DFT results

At the HSE06 level, the (11-20) surface of SrNiSi2 (R3m) (3.9 Å film) (remark: doubtful) shows a conduction band minimum below the vacuum level of 3.25 eV.

At the rev-vdW-DF2 level, a 2D sheet of 2H-WS2 (No. 194) (2 monolayers) shows a conduction band minimum below the vacuum level of 4.14 eV. As measured, WS2 (R3m) has an electron affinity of 3.62 eV (film, 1 layer, inverse photoemission with UPS).

At the r²SCAN+D3(BJ) level, a 2D sheet of TeSe2 (No. 166) (2 monolayers) (remark: doubtful: the reference from which the result counts may be unsound) shows a conduction band minimum below the vacuum level of 5.18 eV.

At the r²SCAN+rVV10 level, the (0 1 0) surface of SrMn2F6 (No. 12) (film thickness 6.1 Å) (remark: not the ground state) shows a conduction band minimum below the vacuum level of 1.88 eV.

At the HSE06 level, the (0 1 0) surface of LiMnF4 (No. 14) (film thickness 11.6 Å) shows a conduction band minimum below the vacuum level of 5.11 eV.

According to PBEsol, the (0 0 1) surface of KNaZnSe2 (No. 15) (film thickness 5.4 Å) has a conduction band minimum below the vacuum level of 2.62 eV.

At the HISS level, the (0 0 1) surface of Cu2HfSSe2 (No. 12) (film thickness 19.9 Å) shows a conduction band minimum below the vacuum level of 3.52 eV.

According to vdW-DF-cx, the (0 0 1) surface of NbO2 (No. 14) (film thickness 5.1 Å) has a conduction band minimum below the vacuum level of 4.19 eV.

At the AM05 level, the (1 0 0) surface of Cs2SnBr4I2 (No. 139) (film thickness 15.9 Å) shows a conduction band minimum below the vacuum level of 5.00 eV.

According to LDA, the (11-20) surface of BaAlSnH (No. 156) (film thickness 11.4 Å) has a conduction band minimum below the vacuum level of 3.68 eV.

According to PBEsol, the (11-20) surface of RbTlZn2Sb2 (No. 164) (film thickness 9.0 Å) has a conduction band minimum below the vacuum level of 3.17 eV.

According to PBEsol, a (100) film of BeCN2 (about 9 Å thick (on the ordered crystal's own axes), with Ge for the outermost C) has a conduction band minimum below the vacuum level of 4.29 eV.

According to WC, a S substitutional on Se in a sheet of Mg2SeI2 (substitution level 1/7) has a conduction band minimum below the vacuum level of 3.41 eV.

According to HISS, the (010) surface of Ba2ZnSn (P21/m) (14.4 Å film) has a conduction band minimum below the vacuum level of 2.47 eV.

According to PBEsol, Te substituting for I (next to 2 Ca and 1 Sr) in a sheet of Sr2CaI6 (1 in 18) has a conduction band minimum below the vacuum level of 5.22 eV.

At the PBEsol level, the (10-10) surface of SnGe (No. 186) (H-passivated thin film, t = 15.0 Å) shows a conduction band minimum below the vacuum level of 4.21 eV.